Computed values

When ordered AlSe0.5S0.5 in P-3m1 is calculated with DFT-LDA, the calculated band gap is 1.11 eV.
When ordered CsCl0.5Br0.5 in P4/mmm (-1.5% (001) biaxial strain) is calculated with GW (G₀W₀@PBEsol), the calculated band gap is 7.24 eV.
We ran HSE06@PBE on GaS in R-3m and found that its calculated band gap is 2.32 eV. In the lab, GaS (3-layer polytype, R-3m) shows a band gap of 2.55 eV (film, room-temperature photoluminescence).
We ran GGA-PBE on O3-NaCoO2 in R-3m (-1.5% axial strain in the [0001] direction) and found that its calculated band gap is 1.04 eV.
We ran AM05 on orthorhombic NiGe in Pnma (-0.75% (001) biaxial strain) and found that its calculated band gap is 0.00 eV.
When a sheet of ordered ReS1.5Se0.5 (at the lattice parameters of W2S3Se) is calculated with PBEsol+SOC, the calculated band gap is 0.00 eV.
When ThCo3 in R-3m (+0.5% biaxial strain in the (0001) plane) is calculated with optB88-vdW, the calculated band gap is 0.00 eV.
We ran HSE06@PBE on SnSi2O6 in C222 and found that its calculated band gap is 4.99 eV.
When K2NiF4-type Ba2SnO4 (+1.5% (110) biaxial strain) is calculated with GGA-PBE, the calculated band gap is 2.72 eV.
When SiGe in P3m1 (+0.75% uniaxial strain along [0001]) is calculated with HSE06@PBE, the calculated band gap is 0.76 eV. When Si0.5Ge0.5 (alloy, amorphous) is measured, the optical gap is 1.43 eV (film, hydrogenated a-Si,Ge:H, about 50 at.% Ge, magnetron sputtered, Tauc plot).
We ran revPBE on ordered W0.5Mo0.5O3 in P4/mmm and found that its calculated band gap is 0.00 eV.
We ran GGA-PBEsol on tetragonal perovskite PbTiO3 (+2.4% axial strain in the [100] direction) and found that its calculated band gap is 1.64 eV.
When Cr4ZnSiC2 in P-6m2 (+1.6% (0001) biaxial strain) is calculated with GGA-PBEsol, the calculated band gap is 0.00 eV.
When CdZnAl4O8 in F-43m (external pressure of 20 GPa) is calculated with optB88-vdW, the calculated band gap is 3.81 eV.
We ran GGA-PBE on AuSbS2 in P3m1 (external pressure of 1 GPa) (remark: doubtful: so small a gap may close between the k-points) and found that its calculated band gap is 0.06 eV.
When ordered Al0.5Ga0.5N in P3m1 is calculated with DFT-LDA, the calculated band gap is 2.70 eV.